Computed values

Q: What does r2SCAN-L give for La2PtAl3 in R-3m, No. 166 (under 1 GPa) (remark: doubtful: the cell isn't fully relaxed)?
A: The volume is 21 Å³ per atom.

Q: What does LDA give for ZnCdHg2Te4 in P-42m (remark: doubtful: it includes the strain energy of another functional's geometry)?
A: The energy of formation is -0.2 eV per atom.

When TaIr (Pmma) is measured, the volume is 15.47 Å³/atom (diffraction).
Q: What does r2SCAN give for L10 TaIr?
A: The volume is 16 Å³ per atom.

Task: estimate the MACE-MPA-0 (machine-learned potential) result for Ca4BiTe2Br in I4/mmm, No. 139 (under 2 GPa) (remark: without LO-TO splitting).
Answer: top optical phonon 186 cm⁻¹

Q: What does PBEsol give for Rb2ZrClI2Br3 in Fmm2, No. 42?
A: The energy of formation is -1.7 eV per atom.

Task: estimate the PBE0 result for Al3B2As5 in Imm2, No. 44.
Answer: calculated smallest direct gap 2.160 eV, shear modulus (Hill average) 63.57 GPa, Young's modulus (Hill average) 155.9 GPa, Poisson's ratio (Hill average) 0.226, Vickers hardness (empirical estimate) 9.599 GPa and longitudinal speed of sound in a polycrystal 6.538 km/s

Task: estimate the PBEsol result for YB in Cmcm.
Answer: volume 18 Å³ per atom

Q: What does PET-MAD-S 1.6 (machine-learned potential) give for In4NAs2P in P3m1, No. 156?
A: The lowest optical phonon at the zone centre (negative if imaginary) is 37.26 cm⁻¹.

Q: What does LDA give for BaPt2B2C in I4/mmm?
A: The energy of formation is -0.4 eV per atom.

Task: estimate the PBEsol+D3(BJ) result for AsTeCl in P63mc, No. 186.
Answer: hole mass (harmonic mean over directions) 0.670 m_e

Task: estimate the r2SCAN result for Ga5Al2P3Sb4 in R3m, No. 160 (under 1.5 GPa) (remark: without LO-TO splitting).
Answer: top optical phonon 448 cm⁻¹

Q: What does r2SCAN give for Ta2TiSiC4 in P3m1, No. 156?
A: The lowest optical phonon at the zone centre (negative if imaginary) is 64.86 cm⁻¹.